Volume, by material and method

C2H9Ag2N2S3Sb (Pc)
- calculated, r2SCAN+rVV10: 12.34 Å³/atom
- experiment: 12.54 Å³/atom (293 K, diffraction)
- experiment: 12.58 Å³/atom (293 K, diffraction)

Rb3Y2(BO3)3 (Pna21)
- calculated, r2SCAN: 15 Å³/atom
- experiment: 14.88 Å³/atom (113 K, diffraction)

C12H10Ho2O16 (P-1)
- calculated, r2SCAN+rVV10: 9.73 Å³/atom
- experiment: 10.17 Å³/atom (293 K, diffraction)

rutile VO2
- calculated, SCAN+rVV10: 9.689 Å³/atom
- calculated, PBEsol+U: 9.833 Å³/atom
- calculated, PBEsol: 9.628 Å³/atom
- calculated, PBE+U: 10.23 Å³/atom
- calculated, HSE06: 9.721 Å³/atom
- calculated, rev-vdW-DF2: 9.849 Å³/atom
- calculated, PBE: 9.972 Å³/atom
- calculated, LDA: 9.329 Å³/atom
- experiment: 9.77 Å³/atom (diffraction)

thenardite (Na2SO4) (Fddd)
- calculated, PBE0: 12.76 Å³/atom
- calculated, PBE: 13.15 Å³/atom
- calculated, PBEsol: 12.68 Å³/atom
- calculated, r2SCAN: 12.48 Å³/atom
- calculated, HSE06: 12.78 Å³/atom
- calculated, PBE+D3(BJ): 12.54 Å³/atom
- calculated, LDA: 11.82 Å³/atom
- calculated, r2SCAN+rVV10: 12.24 Å³/atom
- experiment: 12.67 Å³/atom (diffraction)

NH4MoO3(IO3) (Pna21)
- calculated, r2SCAN+U: 11.34 Å³/atom
- experiment: 11.24 Å³/atom (296 K, diffraction)

t-ZrO2
- calculated, LDA: 10.77 Å³/atom
- calculated, HSE06: 11.16 Å³/atom
- calculated, PBE: 11.55 Å³/atom
- calculated, PBE0: 11.17 Å³/atom
- calculated, SevenNet-0+D3(BJ) (machine-learned potential): 11.47 Å³/atom
- calculated, revPBE+D3: 11.28 Å³/atom
- calculated, B3LYP: 11.56 Å³/atom
- calculated, r2SCAN: 11.3 Å³/atom
- experiment: 11.16 Å³/atom (diffraction)
- experiment: 11.13 Å³/atom (diffraction)

C32H16B2Co2O8 (P-1)
- calculated, rVV10: 11.46 Å³/atom
- experiment: 11.81 Å³/atom (93 K, diffraction)